Simulation summary

compound & space group & functional & remark & highest Γ-point phonon frequency [cm^-1] & expt. \\
\hline
sodium zinc arsenate & P6$_{3}$ & r²SCANh & without LO-TO splitting & 913 & - \\
MgSb$_{2}$Sr$_{2}$ & Cmc2$_{1}$ & HSEsol & without LO-TO splitting & 260 & - \\
CsO$_{12}$Se$_{2}$V$_{3}$ & P6$_{3}$ & r²SCAN+U & without LO-TO splitting & 972 & - \\
Cu$_{2}$O$_{8}$Ti$_{3}$ & C2/m & r²SCAN+U & without LO-TO splitting & 707 & - \\
Ba$_{2}$BiO$_{6}$Y & R$\bar{3}$ & r2SCAN meta-GGA & without LO-TO splitting & 691 & - \\
CdNa$_{2}$S$_{4}$Sn & I$\bar{4}$ & HSEsol & without LO-TO splitting & 363 & - \\
Al$_{5}$S$_{21}$Y$_{9}$ & R3 & r2SCAN meta-GGA & without LO-TO splitting & 498 & - \\
calcium metavanadate & C2/m & r²SCANh & without LO-TO splitting & 1027 & highest zone-centre phonon = 958 cm⁻¹ (powder, Raman spectroscopy) \\
Pb2CrO5 & C2/m & r²SCAN0 & without LO-TO splitting & 967 & - \\
GaO$_{3}$Sc & C2/m & HSE06 hybrid DFT & without LO-TO splitting & 749 & - \\
CaNdAlO4 & I4mm & HSE06 hybrid DFT & without LO-TO splitting & 755 & - \\
GaIS & Pca2$_{1}$ & r²SCAN+rVV10 & without LO-TO splitting & 366 & - \\
CaNb$_{2}$O$_{8}$Th & C2 & HSE06 hybrid DFT & without LO-TO splitting & 827 & - \\
BaCrO$_{6}$Re & P312 & r2SCAN meta-GGA & without LO-TO splitting & 802 & - \\
GeS$_{4}$Si & I$\bar{4}$ & r²SCANh & without LO-TO splitting & 534 & - \\
AgO$_{3}$Te & P2$_{1}$/m & r2SCAN meta-GGA & without LO-TO splitting & 769 & - \\